First-principles data

* alpha-Ta2C (P-3m1): PET-OMat-S (machine-learned potential) V/N 13.9 Å³/atom; vs experimental value: volume = 13.77 Å³/atom (293 K, diffraction)
* HfPtS2Te2, sheet, +2% uniaxial strain in its plane, at right angles to a shortest lattice vector: DFT-PBE N(E) within ~0.2 eV of EF 0.227 states/eV per atom
* 1T-PtTe2: DFT (LDA) V/N 24.2 Å³/atom; vs experimental value: volume = 24.43 Å³/atom (diffraction)
* ordered Ga0.5Al0.5Sb (P3m1): DFT (LDA) lowest q = 0 optical phonon frequency ν_opt (minus sign if imaginary) 41.40 cm-1
* In1 Na2 Tl1 (F-43m): AM05 V/N 25.4 Å³/atom
* C2 Si1 W1 (P3m1): DFT-PBEsol single-crystal elastic constant C13 130.5 GPa, single-crystal elastic constant C33 495.8 GPa, single-crystal elastic constant C44 72.40 GPa, νH 0.295, speed of sound (longitudinal, polycrystalline) 6.715 km s⁻¹, polycrystalline transverse sound velocity 3.619 km s⁻¹
* Al1 B1 N1 P1 (P3m1), -3% biaxial strain parallel to (0001): DFT-PBE (remark: doubtful) total (electronic + ionic) dielectric constant 10.0
* Eu2BN2I (P21/m): PBE+U lattice constant a 10.39 Å, b-axis lattice constant 4.178 Å, c lattice constant 13.32 Å, conventional unit cell angle β 91.70 °; vs experimental value: a = 10.255, b = 4.159, c = 13.123 Å (X-ray diffraction, on the paper's own axes)